KGdC2O6 (P3m1) was studied in PBEsol ΔSCF, scaled to measurement (remark: in a strongly distorted host), where its est. first 4f-to-5d transition energy of Ce(III) in absorption equals 3.72 eV.
AlTa2C (P6_3/mmc) was studied in DFT-LDA, where its heat of formation equals -0.6 eV atom⁻¹.
Sc8Ni7CuP8 (Pm) (no spin) was studied in r²SCAN, where its V/N equals 14 Å³/atom.
Within r2SCAN+rVV10, Sc5S7 (C2/m) is found to have a ρ of 3.26 g/cm^3, an energy above the lowest-energy combination of other phases of 41 meV per atom, an E_coh of 5.74 eV atom⁻¹ and a total DOS at the Fermi energy of 0.17 per eV per atom.
In the lab, LiTaO3 (R3c) shows a band gap of 4.7 eV. ferroelectric lithium tantalate (start: r²SCAN) was studied in GW (G0W0@r2SCAN), where its calculated band-gap energy equals 5.9 eV.
alpha-uranium disilicide was studied in r²SCAN, where its mean energy for a set of vacant lattice sites equals 0.94 eV.
Measurements on ZrS (NaCl type, Fm-3m) find a band gap of 0 eV (a metal, no gap). zirconium monosulfide (ZrS) (P6_3/mmc) was studied in r2SCAN+rVV10, where its calculated band-gap energy equals 0.0 eV.
potassium niobate (KNbO3) (Amm2) was studied in HSE, where its calculated Eg^dir equals 4.36 eV and its calculated E_gap with SO coupling equals 3.42 eV.
Within r²SCAN, a La5CS4(001) slab (I4/m) is found to have an adsorption energy of intact N2 (r²SCAN) of -1.19 eV.
Zn8Cu4Sr (I4/mmm) was studied in r2SCAN+rVV10, where its G equals 18 GPa and its Young's modulus equals 51 GPa.
Within r2SCAN+rVV10, a UCuF6(2-1-16) slab (R-3) is found to have a γ_surf of 0.4 J m-2.
The (001) surface of BaAg2GeS4 (I-42m) was studied in r²SCAN (remark: may be polar), where its γ_surf equals 0.7 J m-2.
The (011) surface of Fe4Pd (Fmmm) was studied in r²SCAN, where its γ_surf equals 2.0 J m-2.
Within r²SCAN, Ga2AlAsSe3 (P1) is found to have a ρ of 4.69 g/cm^3, an energy above the lowest-energy combination of other phases of 50 meV per atom and an E_coh of 3.51 eV atom⁻¹.
a rock salt manganese telluride(111) slab (Fm-3m) was studied in r²SCAN, where its γ_surf equals 0.3 J m-2.
Within RPBE, a Mg6YPr(01-18) slab (R-3m) is found to have a DFT (RPBE) adsorption energy for H* of -0.47 eV.
Within r²SCAN, a Mg interstitial in BiGa2P (I-42d) is found to have a M_tot(host cell + one Mg atom) − M_tot(host cell) of 0.00 μ_B.
Within r²SCAN, Mo2Mg4O9 (P-3c1) is found to have a G of 79 GPa and a Young's modulus of 204 GPa.
Within r2SCAN+rVV10, a MoV2Ti(010) slab (Immm) is found to have a γ_surf of 2.6 J m-2.
Within r2SCAN+rVV10, CsSc3Te4 (P63/mmc) is found to have a magnetic moment of 0.0 μB per atom.
Within r²SCAN, a Sn2InAgBa(112) slab (I4mm) (remark: on the In side of (112), C next to In, H to In and Sn) is found to have a r²SCAN barrier height ΔE‡ for dissociating adsorbed CH4 of 2.28 eV, a ΔE‡_diss from CH4(g) (r²SCAN) of 2.122 eV and a TS energy for CH4 bond scission calculated with the r2SCAN meta-GGA of 2.12 eV.
V2FeB2 (P4/mbm) was studied in r²SCAN, where its ρ equals 6.35 g/cm^3, its energy above the lowest-energy combination of other phases equals 51 meV per atom, its E_coh equals 5.96 eV atom⁻¹ and its total DOS at the Fermi energy equals 0.40 per eV per atom.
Within r²SCAN, NiMo2P (C2/m) is found to have a heat of formation of -0.4 eV atom⁻¹.
Within HSE, Cd4TeS3 (P-43m) is found to have a calculated Eg^dir of 1.63 eV.